Calculations on a free-standing 2D crystal of ordered Bi$_{2}$S$_{1.5}$Te$_{1.5}$ (+1.6% biaxial strain in its plane) with PBEsol yield a strain energy per atom of 3.242 meV/atom and an avg. in-plane σ$_{2D}$ (tension > 0) of 1.218 N/m.
Calculations on Ba3 O9 Sn1 Ti2 (space group Cmmm) (at 5 GPa) with CHGNet 0.3.0+D3(BJ) (machine-learned potential) yield a V/N of 13.0 Å³ per atom.
Calculations on ordered Na$_{0.5}$Li$_{0.5}$TaS$_{3}$ (space group R3) with PBE (remark: without LO-TO splitting) yield a highest optical phonon frequency at Γ of 454 cm⁻¹.
Calculations on RuRhAl2 (space group Pm) with PBE yield an electronic DOS in a window of about ±0.4 eV centered on the Fermi energy of 0.362 states/eV per atom.
Calculations on ZrGe2SiO8 (space group Cmm2) with HSE03 yield a theoretical min. direct gap of 3.860 eV.
Calculations on Ba2 Ge1 O6 Zr1 (space group Amm2) with r²SCAN+rVV10 yield a lowest optical phonon frequency at Γ (imaginary shown as negative) of 98.95 cm⁻¹.
Calculations on ordered In$_{0.5}$Ga$_{0.5}$AlO$_{3}$ (space group R3) (+3% uniaxial strain along [11-20]) with SevenNet-0+D3(BJ) (machine-learned potential) yield a V/N of 9.9 Å³ per atom.
Calculations on O5 W1 Zr1 (space group Pmc2$_{1}$) with PBE+U yield an average electron effective mass of 3.18 m_0.
Calculations on Al3 Cu1 Nb2 Ru4 (space group Amm2) (-0.8% biaxial strain in the (010) plane) with PBEsol yield an electronic DOS in a window of about ±0.2 eV centered on the Fermi energy of 0.542 states/eV per atom, a strain energy per atom of 2.094 meV/atom and a mean in-plane stress (negative in compression) of -2.861 GPa.
Calculations on ordered Mg$_{0.5}$Hg$_{0.5}$Cl$_{2}$ (space group P$\bar{4}$m2) with PBE+D3 yield a formation energy per atom of -1.32 eV per atom.
With HSE03, we obtain for Mn2 O7 Y2 (space group Fd$\bar{3}$m) (spins ferromagnetic) a magnetization M of 0.55 Bohr magnetons per atom. As measured, Mn2 O7 Y2 (Fd-3m) has a saturation moment per atom of 0.4818 μB (powder, 5 K, magnetization versus field).
Calculations on ordered Sn$_{0.3}$Ge$_{0.6}$Si$_{0.1}$ (space group R3m) (-1% biaxial strain in the (0001) plane) with PBEsol yield a lattice strain perpendicular to the (0001) planes of 0.478 %.